First-principles data

- Cd1 Sc1 Sn1 (Cmcm): HSEsol near-Fermi-level density of states (DOS, window half-width ≈ 0.4 eV) 0.356 states/eV per atom
- ZrTiCl5F (I4mm): DFT (PBEsol) (remark: not the ground state) near-Fermi-level density of states (DOS, window half-width ≈ 0.4 eV) 0.489 states/eV per atom, spin polarization around the Fermi energy 55.02 %, maximum zone-centre vibrational frequency of the computational cell 413.5 cm^-1, maximum site-projected spin moment 1.041 μ_B
- RhIn2 (I4/mcm): DFT-LDA near-Fermi-level density of states (DOS, window half-width ≈ 0.4 eV) 0.482 states/eV per atom
- Cr1 Cu3 (Pm-3m): WC near-Fermi-level density of states (DOS, window half-width ≈ 0.4 eV) 0.494 states/eV per atom, maximum site-projected spin moment 3.203 μ_B
- Hf1 Ir3 Sc2 (P2/m): HSE06 hybrid DFT near-Fermi-level density of states (DOS, window half-width ≈ 0.4 eV) 0.226 states/eV per atom
- Cr1 Mo1 Ni8 (P4/m): DFT (PBEsol) near-Fermi-level density of states (DOS, window half-width ≈ 0.4 eV) 1.214 states/eV per atom, arithmetic mean of the Voigt and Reuss shear moduli 109.8 GPa, Hill Young's modulus E_H 287.6 GPa, maximum zone-centre vibrational frequency of the computational cell 282.9 cm^-1, formation energy referenced to the I4/m phases of CrNi₄ and MoNi₄ 4.895 meV per atom, ν_VRH 0.310
- TaVSi2SbP (P4mm): BEEF-vdW near-Fermi-level density of states (DOS, window half-width ≈ 0.4 eV) 0.326 states/eV per atom, formation energy referenced to the P4mm phases of TaVSi₂Sb₂ and TaVSi₂P₂ 99.08 meV per atom
- Ag2 Ba1 (P6/mmm): HSE06 hybrid DFT near-Fermi-level density of states (DOS, window half-width ≈ 0.4 eV) 0.379 states/eV per atom
- Pt4Ag (C2/m): OFR2 near-Fermi-level density of states (DOS, window half-width ≈ 0.4 eV) 1.186 states/eV per atom
- B2 F8 Ta1 (C2/m): r²SCAN+D3(BJ) near-Fermi-level density of states (DOS, window half-width ≈ 0.4 eV) 0.423 states/eV per atom
- Nb1 Pt1 S8 Ta2 (Pmm2): r²SCAN+D3(BJ) near-Fermi-level density of states (DOS, window half-width ≈ 0.4 eV) 0.517 states/eV per atom
- Cr1 Ir1 Ru5 Ti1 (Amm2): revTPSS near-Fermi-level density of states (DOS, window half-width ≈ 0.4 eV) 1.042 states/eV per atom
- FeRh3Al2 (P4/mmm): DFT (PBEsol) near-Fermi-level density of states (DOS, window half-width ≈ 0.4 eV) 0.518 states/eV per atom, spin polarization around the Fermi energy -52.09 %, maximum site-projected spin moment 3.190 μ_B
- N2 O2 Te3 (C2/c): rVV10 (remark: doubtful) near-Fermi-level density of states (DOS, window half-width ≈ 0.4 eV) 0.207 states/eV per atom
- Mn1 Sb2 (I4/mcm): DFT-LDA near-Fermi-level density of states (DOS, window half-width ≈ 0.4 eV) 0.669 states/eV per atom, spin polarization around the Fermi energy -7.00 %, maximum site-projected spin moment 3.038 μ_B [experiment: Mn1 Sb2 (Pnnm): ordered moment 2.7 μB (for Mn, 4 K, powder neutron diffraction)]
- C2 Si1 V3 (P6₃/mmc), in the unit cell of Ti₃C₂Si: r²SCAN+SOC near-Fermi-level density of states (DOS, window half-width ≈ 0.4 eV) 0.823 states/eV per atom